Calculated properties

r2SCAN+D4 run on trinickel phosphide (Ni3P) [I-4] finished: ΔEf = -0.5 eV atom⁻¹; vs observed: formation enthalpy = -50.2 kcal/mol, or -0.544 eV/atom (298 K)
r2SCAN+D3 run on cobaltosic oxide (Co3O4) [Fd-3m] (remark: D3 may have made this false; the highest of several; with HSE06's ε∞) finished: Γ-point LO phonon wavenumber = 717 cm⁻¹
vdW-DF-cx run on zircon-type yttrium chromate(V) finished: net magnetization = 0.2 μ_B/atom
HSEsol run on ilmenite cobalt titanium trioxide (remark: the highest polar mode's) finished: TO phonon wavenumber at the Brillouin zone centre = 709 cm⁻¹
rev-vdW-DF2 run on uranium diarsenide (UAs2) [P4/nmm] finished: average volume per atom = 21 Å³/atom; vs observed: volume = 21.15 Å³/atom (diffraction)
r2SCAN+D3 run on Sn4Ni3 [C2/m] finished: C33 = 195 GPa, C44 = 72.1 GPa, C66 = 53.3 GPa
GGA-PBE run on AuCu3-type Pt3Tm (remark: 4f moments left out) finished: net magnetization = 0.0 μ_B/atom
r2SCAN+D4 run on orthorhombic CaCl2 [Pnnm] finished: average volume per atom = 28 Å³/atom; vs observed: volume = 28.09 Å³/atom (diffraction)
revTPSS run on cubic plumbous fluoride finished: compressional wave velocity vp = 3.66 km/s, shear wave velocity = 1.76 km/s, Debye temperature θD = 227 K; vs observed: longitudinal speed of sound = 3.407 km/s (fluorite, 298 K, Hill average of single-crystal elastic constants, resonance), transverse speed of sound = 1.717 km/s (fluorite, 300 K, Hill average of single-crystal elastic constants, ultrasonic pulse), Debye temperature = 218 K (β)
optB86b-vdW run on Mn5Si3-type Zr5Si3 finished: unit cell dimension a = 7.974 angstrom, cell parameter along the c axis = 5.544 angstrom; vs observed: a = 7.87, c = 5.547 Å (Mn5Si3 type)
GGA-PBE run on perovskite RbMnF3 [Pm-3m] (remark: in its own antiferromagnetic order) finished: net magnetization = 0.0 μ_B/atom
HSE run on cobaltous fluoride (CoF2) [P42/mnm] finished: bulk elastic modulus = 108 GPa; vs observed: bulk modulus = 102 GPa
revTPSS run on titanium(III) oxide chloride (TiOCl) [Pmmn] (remark: it relaxed far from the starting structure) finished: average volume per atom = 20 Å³/atom; vs observed: volume = 17.14 Å³/atom (diffraction)
r2SCAN+D4 run on K2SO4 [Pnma] (remark: the highest of several in any direction) finished: Γ-point LO phonon wavenumber = 1192 cm⁻¹
RPBE run on In2Ba2Se5 [Pbca] finished: average volume per atom = 34 Å³/atom; vs observed: volume = 30.57 Å³/atom (diffraction)
revPBE run on Ga3Rh [P42/mnm] finished: average volume per atom = 18 Å³/atom; vs observed: Ga3Rh (Cmc21): volume = 15.56 Å³/atom (diffraction)